Simulation summary

Calculations on orthorhombic strontium niobium selenide SrNb2Se4 (Pbcm) with HSE06 yield a calculated least direct gap of 1.20 eV and a calculated band gap with spin-orbit coupling of 1.05 eV.
With HSE06, we obtain for rhombohedral rubidium strontium oxide Rb2SrO2 (R-3m) a calculated least direct gap of 0.89 eV and a density of 3.62 g/cm³.
With HSE06, we obtain for rhombohedral potassium iridium telluride KIrTe2 (R-3m) a calculated least direct gap of 1.73 eV and a calculated band gap with spin-orbit coupling of 1.25 eV.
Calculations on triclinic lithium aluminum vanadium sulfide LiAl7V5S16 (P1) with HSE06 yield a calculated least direct gap of 2.66 eV.
With HSE06, we obtain for trigonal beryllium gold fluoride BeAuF7 (P3) a calculated least direct gap of 3.11 eV.
With HSE06, we obtain for tetragonal lithium niobium sulfide Li3NbS4 (I4_1/amd) a calculated least direct gap of 2.10 eV and a calculated band gap with spin-orbit coupling of 2.00 eV.
With HSE06, we obtain for tetragonal ordered AlSb0.5P0.5 (I-42d) a calculated least direct gap of 1.80 eV and a calculated band gap with spin-orbit coupling of 1.70 eV.
With HSE06, we obtain for orthorhombic bismuth scandium oxide BiScO4 (Cmmm) a calculated least direct gap of 1.80 eV and a calculated band gap with spin-orbit coupling of 1.85 eV.
Calculations on rhombohedral lithium bismuth oxide LiBiO3 (R-3) with HSE06 yield a calculated least direct gap of 2.88 eV and a calculated band gap with spin-orbit coupling of 2.71 eV. In experiments on LiBiO3 (Pccn), the band gap is 1.63 eV and the optical gap is 1.8 eV (diffuse reflectance).
With HSE06, we obtain for rhombohedral ScAl6BC6 (R-3m) a calculated least direct gap of 2.35 eV.
With r²SCAN+U, we obtain for γ-LiFeO2 a calculated least direct gap of 2.58 eV.
With HSE06, we obtain for rhombohedral ordered Ga0.5Al1.5O3 (R3) a calculated least direct gap of 6.96 eV, a density of 4.68 g/cm³ and an energy above competing phases of 13 meV/atom. As measured, Ga0.5Al1.5O3 (alloy, R-3c) has a band gap of 7.88 eV (film, XPS energy-loss onset).
With HSE06, we obtain for Nb4O9(O2) (C2) a calculated least direct gap of 3.35 eV and a calculated band gap with spin-orbit coupling of 3.34 eV.
With HSE06, we obtain for trigonal lithium hafnium nitride Li2HfN2 (P-3m1) a calculated least direct gap of 3.86 eV and a calculated band gap with spin-orbit coupling of 2.89 eV.
Calculations on monoclinic GeSi6 (C2) with HSEsol yield a calculated least direct gap of 1.74 eV, a calculated band gap with spin-orbit coupling of 1.52 eV, a density of 2.81 g/cm³ and an energy above competing phases of 39 meV/atom.
With HSE06, we obtain for cubic BaCN2 (Pa-3) a calculated least direct gap of 5.39 eV and a calculated band gap with spin-orbit coupling of 5.09 eV.
With r2SCAN, we obtain for Hf3N4 (Pnma) a calculated least direct gap of 0.41 eV. In experiments on Hf3N4 (I-43d), the band gap is 2.05 eV (soft X-ray absorption and emission spectroscopy).
With HSE06, we obtain for cubic yttrium scandium carbide Y2Sc2C3 (I2_13) a calculated least direct gap of 1.18 eV and a calculated band gap with spin-orbit coupling of 1.18 eV.
Calculations on monoclinic bismuth cadmium oxide Bi2CdO4 (C2/m) with HSE06 yield a calculated least direct gap of 3.32 eV and a calculated band gap with spin-orbit coupling of 3.09 eV.
With HSE06, we obtain for cubic RbSbO3 (Pn-3) a calculated least direct gap of 3.72 eV and a calculated band gap with spin-orbit coupling of 3.72 eV.
Calculations on monoclinic ordered SiSe0.5S1.5 (C2) with r2SCAN yield a calculated least direct gap of 1.84 eV.
Calculations on monoclinic ordered CoSn0.5Ge0.5 (P2_1/c) with HSE06 yield a calculated least direct gap of 0.49 eV.
Calculations on orthorhombic ordered In0.5Al0.5N (Pna2_1) with HSE06 yield a calculated least direct gap of 2.81 eV. Experimentally, In0.5Al0.5N (alloy, wurtzite, P63mc) has an optical gap of 2.56 eV (film, sputtered on sapphire, degenerate n-type 10^20-10^21 cm-3, Burstein-Moss shifted).
Calculations on LiGdGeSiN4 (I-4) with HSE06 yield a calculated least direct gap of 5.01 eV, a density of 5.79 g/cm³ and an energy above competing phases of 40 meV/atom.